tetragonal CrCuSbO₆ [P4₂nm, tetragonal] | r²SCAN+U | phonon mean free path at 50% cumulative lattice thermal conductivity at room temperature (BTE, r2SCAN+U) 46.7 nm | four-phonon scattering fraction for heat-carrying modes at room temperature from the Boltzmann transport equation with r2SCAN+U 2.9 %
cubic bismuth platinum sulfide BiPtS [P2₁3, cubic] | r2SCAN meta-GGA | MFP below which phonons contribute 50% of κ_lat at room temperature (r²SCAN, BTE) 34.5 nm | four-phonon contribution to the total scattering rate of heat-carrying phonons at room temperature (r2SCAN) 6.34 %
SrTi2Nb2O6 [P4/mmm] | r2SCAN meta-GGA | total magnetic moment per atom 0.0 μ_B/atom
rhombohedral W₇Mo intermetallic [R3̄m, rhombohedral] | r2SCAN meta-GGA | incompressibility 315 GPa
Y4SbSe3 [I4/mmm], pH: 7 | a Pourbaix diagram (r²SCAN, with tabulated energies of ions and oxides) | energy above the Pourbaix hull at pH = 7 and E = 1.23 V 5.00 eV per atom | atomic fraction lost to dissolution or gas evolution at pH 7 and 1.23 V (excluding O and H) 75 % | PBR based on oxygen-containing solid products (pH 7, 1.23 V) 0.4
rhombohedral Al₄ZnAs₄Se [R3m, rhombohedral], (0001) surface plane | r2SCAN meta-GGA (remark: may be polar) | surface energy γ 1.0 J/m^2
monoclinic lanthanum zinc palladium oxide La₂ZnPdO₆ [P2₁/c, monoclinic] | r2SCAN meta-GGA | E_f -2.4 eV per atom
hexagonal YGa₃ intermetallic [P6₃/mmc, hexagonal] | r2SCAN meta-GGA | phonon-limited resistivity at room temperature along the most conductive direction (r2SCAN, with any spin-orbit correction) 11.02 uOhm cm
rhombohedral manganese indium aluminum sulfide MnInAlS₄ [R3m, rhombohedral] | an independent-particle absorption spectrum (r²SCAN+rVV10, shifted to HSE06's gap) | theoretical maximum solar cell efficiency for a film 30 nm thick 2.18 % | calculated absorption onset relative to the band gap 0.77 eV | optical anisotropy Δn (589 nm) 0.220 | real part of the complex refractive index at 589 nm 2.54
orthorhombic mercury hydroxyfluoride (Hg(OH)F) [P2₁2₁2₁, orthorhombic] | r2SCAN meta-GGA | calculated Kane parameter Ep for the transition across the lowest direct bandgap 0.07 eV
tetragonal BeZnGe₂N₄ [I4̄, tetragonal] | DD-r²SCANH with spin-orbit coupling | calculated band gap 4.4 eV
monoclinic iron gallium silicide Fe₈Ga₂Si [C2/m, monoclinic], (311̄) surface plane | r2SCAN meta-GGA | work function φ 4.3 eV
tetragonal Hf₂SbO₂ [I4/mmm, tetragonal] | DFT (PBEsol) | square-wire resistivity ρ (w = 8 nm, T = 300 K) 32.8 uOhm cm
orthorhombic barium strontium titanium oxide Ba₂SrTi₂O₇ [Fmm2, orthorhombic], (010) surface plane | r2SCAN meta-GGA | surface energy γ 0.4 J/m^2
orthorhombic thallium copper tin sulfide Tl₂Cu₂SnS₄ [Ibam, orthorhombic] | HSE06 hybrid DFT | calculated Eg^dir 1.55 eV
orthorhombic aluminum vanadium oxide Al₂VO₅ [Cmcm, orthorhombic] | r²SCAN+U | theoretical density 3.82 g/cm3 | energy above the convex hull of competing phases 41 meV/atom
monoclinic strontium metaniobate (SrNb₂O₆) [C2/c, monoclinic] | r²SCAN+rVV10 | highest AO figure of merit for longitudinal acoustic waves 4.18 10⁻¹⁵ s³/kg | Brillouin figure (n⁷p²/ρv)_max 353.3 10⁻⁹ m² s/kg | dn_avg/dP 4.90 10⁻³ per GPa | maximum stress-optic coefficient 10.9 per TPa
tetragonal Ti₅Be₃ intermetallic [P4/mmm, tetragonal] | r2SCAN meta-GGA | incompressibility 125 GPa
stannite-type GaZn₂CuSe₄ | Boltzmann equation in r²SCAN+rVV10 | coherence fraction κC/(κP + κC) at room temperature from r2SCAN BTE calculations 1.72 % | ratio of largest to smallest principal lattice thermal conductivity at room temperature from the phonon Boltzmann equation at the r²SCAN level 1.08 | smallest principal value of the lattice thermal conductivity tensor at room temperature from the Boltzmann transport equation with r²SCAN 10.02 W/(m K) | mean phonon Γ/ω at room temperature (r2SCAN BTE) 1.39 % | average κL at room temperature (BTE, r2SCAN) 10.30 W/(m K)
hexagonal Nb₄H₃Se₂S₆ [P6̄m2, hexagonal] | r²SCAN+rVV10 | theoretical density 4.83 g/cm3 | energy above the convex hull of competing phases 6 meV/atom | cohesion energy 4.86 eV per atom | N(EF) 0.15 per eV per atom
triclinic Bi₃AsTe₃S₃ [P1, triclinic], temperature: 300 | r²SCAN+rVV10 | c-axis κ_lat at room temperature from first-principles Boltzmann transport (r²SCAN) 1.52 W/(m K)
Ca2P2Se6 [P21/c] | phonons at Γ and the response to a field (r²SCAN) | static dielectric constant used in AMSET 11.3 | effective polar-mode energy Epo 23 meV
antiperovskite Mn3PdN [Pm-3m] | r2SCAN meta-GGA | largest site-resolved magnetic moment 3.32 Bohr magnetons | saturation magnetisation μ_0M_s 0.00 T | absolute spin polarisation at the Fermi level 0.00 % | magnetic energy difference ΔE = E_other − EFM (lowest-energy other order) -104 meV per magnetic atom
orthorhombic thulium aluminum oxide Tm₅Al₂O₂ [Imma, orthorhombic] | phonons alone in r²SCAN, at 300 K | electron λ_mfp (300 K, r2SCAN, any SOC correction applied) 3.4 nm | resistivity due to electron-phonon scattering at room temperature 100.35 uOhm cm
rhombohedral zirconium titanium oxide Zr₆Ti₁₂O [R3̄m, rhombohedral], (011̄1) surface plane | r2SCAN meta-GGA | surface energy γ 1.9 J/m^2
Ba2InNbO6 [Fm-3m] | r2SCAN meta-GGA | r2SCAN-BTE κl ∥ a at room temperature 5.61 W/(m K) | lattice thermal conductivity along the b axis at room temperature (BTE, r2SCAN) 5.61 W/(m K) | c-axis κ_lat at room temperature from first-principles Boltzmann transport (r²SCAN) 5.61 W/(m K) | MFP below which phonons contribute 50% of κ_lat at room temperature (r²SCAN, BTE) 9.0 nm | isotopically pure average lattice thermal conductivity at room temperature (r2SCAN, BTE) 5.62 W/(m K) | four-phonon scattering rate of heat-carrying phonons normalized to their total rate at room temperature (Boltzmann equation, r2SCAN functional) 13.9 %
rhombohedral Ni₂MnTi₃As₆O₂₄ [R3, rhombohedral] | r²SCAN+U | calculated Eg^dir 1.30 eV | calculated fundamental gap including spin–orbit effects 1.20 eV
tetragonal lanthanum gallium telluride La₅GaTe₄ [I4/m, tetragonal] | r²SCAN+rVV10 | plasma frequency anisotropy ωp,mid/ωp,max along the principal axes 0.87 | solar absorptivity of a planar surface 62 % | daylight transmittance at a film thickness of 10 nm 56 % | −Re(ε)/Im(ε) at a wavelength of 633 nm 0.00 | R at 633 nm 32 % | reflectivity difference ΔR between polarisations at λ = 633 nm 0 points
tetragonal HgLi₂GeO₄ [I4̄2m, tetragonal] | r²SCAN+rVV10 | E_f -1.7 eV per atom
trigonal elemental phosphorus (P) [P3̄m1, trigonal] | G0W0@r²SCAN | G₀W₀ onset energy for fast impact ionization by hot electrons 5.22 eV | calculated G0W0 band gap used for the impact ionization rates 1.08 eV | G0W0 onset of fast hole-initiated impact ionisation 4.8 eV | G_0W_0 lifetime τe at E − E_CBM = 15 eV 0.48 fs [measured: P (black phosphorus): band gap = 0.3 eV (multilayer)]
X1-lanthanum monosilicate | Boltzmann equation in the hybrid HSE06 | coherence fraction κC/κL at room temperature (HSE06, BTE) 16.30 % | HSE06 Boltzmann-transport lattice thermal conductivity anisotropy (highest/lowest direction) at room temperature 1.36 | LTC in the most thermally resistive direction at room temperature from the phonon Boltzmann equation at the HSE06 level 2.54 W/(m K) | phonon ⟨Γ/ω⟩ at room temperature (HSE06, BTE) 2.64 % | κl,avg (HSE06, T = 300 K) 2.98 W/(m K)
tetragonal thorium silicide Th₃Si₂ [P4/mbm, tetragonal] | r2SCAN meta-GGA | incompressibility 92 GPa